| crystal | space group | system | theory | remark | volume [Å3/atom] | expt. |
|---|---|---|---|---|---|---|
| hcp Ru | P6₃/mmc | +1.5% [112̄0] uniaxial strain | HSE06 | - | 13.3 | unstrained Ru (P63/mmc): volume = 13.55 Å³/atom (diffraction) |
| NiAs-type BaO | - | - | r2SCAN+SOC | - | 20.5 | - |
| GaAl3As4 | Pmm2 | - | PET-MAD-S 1.6 (machine-learned potential) | - | 22.9 | - |
| VSe2 | R3m | at 1 GPa | rVV10 | - | 20.4 | - |
| orthorhombic AlFe | Imma | (001)-plane biaxial strain: +3% | MS-PBEl | doubtful: it relaxed to a cell whose proportions differ from the given one's by over 8% | 13.4 | unstrained AlFe (Pm-3m): volume = 12.32 Å³/atom (diffraction) |
| cubic CaMg₃ | Fm3̄m | - | PBEsol | - | 25.5 | - |
| orthorhombic AgLaSe₃Sr | Cmcm | - | r2SCAN | - | 27.8 | - |
| Ba2PdH4 | I4/mmm | - | r2SCAN0+SOC | - | 17.9 | - |
| trigonal Hf₂S₃SnTe₃ | P3m1 | - | LDA | - | 24.7 | - |
| tetragonal Au₃MoZn₂ | P4/mmm | - | r2SCAN | - | 15.8 | - |
| rhombohedral As₂Fr₄Zn | R3̄m | - | rVV10 | - | 47.5 | - |
| hexagonal AlC₄RuZr₆ | P6̄m2 | - | PET-MAD-S 1.6 (machine-learned potential) | - | 15.4 | - |